Calculated properties

We ran DFT-r2SCAN on TaFe3 intermetallic (R3m) and found that its calculated band gap is 0.00 eV.
When ordered Ga0.5Al1.5O3 (R-3) is calculated with GW (G₀W₀@r2SCAN), the calculated least direct gap is 8.25 eV, the quasiparticle weight at valence top is 0.81, the quasiparticle weight at conduction bottom is 0.86, the calculated band gap with spin-orbit coupling is 8.19 eV and the calculated least direct gap with spin-orbit coupling is 8.24 eV. In the lab, Ga0.5Al1.5O3 (alloy, R-3c) shows a band gap of 7.88 eV (film, XPS energy-loss onset).
We ran r2SCAN+rVV10 on BrSrTeTl (R3m) and found that its electrons per atom (filled shells, Tl 6s) is 1.9, its band centre from the valence band top (filled shells, Tl 6s) is -4.46 eV, its electrons per atom (filled shells, Tl 6p) is 1.1, its electrons per atom (filled shells, Te 5s) is 1.8, its band centre from the valence band top (filled shells, Te 5s) is -9.90 eV and its electrons per atom (filled shells, Te 5p) is 4.9.
When C9H9F3N4O4 (P-1) is calculated with r2SCAN+rVV10, the hole mass (at 17° from [1−10]) is 5.1 m_e and the hole mass (at 11° from [110]) is 6.7 m_e.